{"formula": "tetragonal SiGe₄C₃", "sg": "I4̄2m", "xc": "DFT-HSE06", "unit-cell edge length a [angstrom]": 4.829, "unit-cell edge length c [angstrom]": 9.579, "volumetric mass density [g/cc]": 5.273, "average nearest-neighbour interatomic distance [angstrom]": 2.044, "smallest first-neighbour distance of germanium [angstrom]": 1.997, "d_max from Ge to its first coordination shell [angstrom]": 2.278}
{"formula": "rhombohedral LiLuS₂", "sg": "R3̄m", "case": "ε_biax = -4.5% in the (0001) plane", "measured": "unstrained LiLuS2 (R-3m): a = 3.813, c = 18.41 Å", "xc": "DFT-HSE06", "unit-cell edge length a [angstrom]": 3.654, "unit-cell edge length c [angstrom]": 18.84, "volumetric mass density [g/cc]": 5.625, "average nearest-neighbour interatomic distance [angstrom]": 2.627, "smallest first-neighbour distance of lutetium [angstrom]": 2.636, "d_max from Lu to its first coordination shell [angstrom]": 2.636}
{"formula": "trigonal CoNiV₂Sb₄", "sg": "P3̄m1", "case": "ε_biax = -0.75% in the (0001) plane", "xc": "DFT-r2SCAN", "unit-cell edge length a [angstrom]": 3.725, "unit-cell edge length c [angstrom]": 12.03, "volumetric mass density [g/cc]": 8.118, "average nearest-neighbour interatomic distance [angstrom]": 2.579, "smallest first-neighbour distance of nickel [angstrom]": 2.556, "d_max from Ni to its first coordination shell [angstrom]": 2.556}
{"formula": "tetragonal CoNi₅", "sg": "P4/mmm", "case": "ε_biax = +1% in the (001) plane", "xc": "DFT-PBEsol", "unit-cell edge length a [angstrom]": 2.466, "unit-cell edge length c [angstrom]": 10.33, "volumetric mass density [g/cc]": 9.314, "average nearest-neighbour interatomic distance [angstrom]": 2.443, "smallest first-neighbour distance of cobalt [angstrom]": 2.443, "d_max from Co to its first coordination shell [angstrom]": 2.466}
{"formula": "Ti3Ta2N4", "sg": "C2/m", "case": "at 4 GPa", "xc": "DFT-r2SCAN", "unit-cell edge length a [angstrom]": 9.908, "cell length b [angstrom]": 2.989, "unit-cell edge length c [angstrom]": 7.451, "volumetric mass density [g/cc]": 9.721, "average nearest-neighbour interatomic distance [angstrom]": 2.108, "average of the 4 shortest interatomic distances from the Ta site [angstrom]": 2.166}
{"formula": "orthorhombic ordered Sn₀.₁Ge₀.₁Si₀.₈", "sg": "Imm2", "case": "+1% uniaxial strain parallel to [001]", "xc": "DFT-HSE06", "unit-cell edge length a [angstrom]": 3.919, "cell length b [angstrom]": 3.919, "unit-cell edge length c [angstrom]": 28.20, "volumetric mass density [g/cc]": 3.190, "average nearest-neighbour interatomic distance [angstrom]": 2.393, "smallest first-neighbour distance of germanium [angstrom]": 2.410}
{"formula": "C4H12F4O2Se2Sn2", "sg": "P-1", "xc": "r2SCAN+D3(BJ)", "unit-cell edge length a [angstrom]": 5.691, "cell length b [angstrom]": 7.559, "unit-cell edge length c [angstrom]": 7.849, "volumetric mass density [g/cc]": 3.058, "average nearest-neighbour interatomic distance [angstrom]": 1.408, "smallest first-neighbour distance of oxygen [angstrom]": 1.715}
{"formula": "chalcopyrite-type CuPN₂", "case": "-1.6% uniaxial strain parallel to [001]", "measured": "unstrained CuPN2 (I-42d): a = 4.503, c = 7.616 Å (powder X-ray diffraction)", "xc": "DFT-HSE06", "unit-cell edge length a [angstrom]": 4.511, "unit-cell edge length c [angstrom]": 7.500, "volumetric mass density [g/cc]": 5.332, "average nearest-neighbour interatomic distance [angstrom]": 1.756, "smallest first-neighbour distance of nitrogen [angstrom]": 1.635, "d_max from N to its first coordination shell [angstrom]": 1.635}
{"formula": "CaYLi2Sn2", "sg": "P-3m1", "xc": "DFT-r2SCAN", "unit-cell edge length a [angstrom]": 4.768, "unit-cell edge length c [angstrom]": 7.433, "volumetric mass density [g/cc]": 4.315, "average nearest-neighbour interatomic distance [angstrom]": 2.943}
{"formula": "triclinic Pb₄Sb₆S₁₃", "sg": "P1", "case": "at p = 1.5 GPa", "measured": "Pb4Sb6S13 (robinsonite, P-1) at ambient pressure: density = 5.74 g/cm³ (calculated from X-ray cell)", "xc": "r2SCAN+rVV10", "unit-cell edge length a [angstrom]": 3.959, "cell length b [angstrom]": 16.26, "unit-cell edge length c [angstrom]": 17.25, "volumetric mass density [g/cc]": 5.975, "average nearest-neighbour interatomic distance [angstrom]": 2.561, "smallest first-neighbour distance of antimony [angstrom]": 2.421}
{"formula": "orthorhombic ZrTi₂Pd₅", "sg": "Imm2", "xc": "DFT-r2SCAN", "unit-cell edge length a [angstrom]": 4.728, "cell length b [angstrom]": 4.731, "unit-cell edge length c [angstrom]": 23.05, "volumetric mass density [g/cc]": 9.264, "average nearest-neighbour interatomic distance [angstrom]": 2.690}
{"formula": "triclinic H₃S₂", "sg": "P1", "xc": "rev-vdW-DF2", "remark": "doubtful", "unit-cell edge length a [angstrom]": 3.954}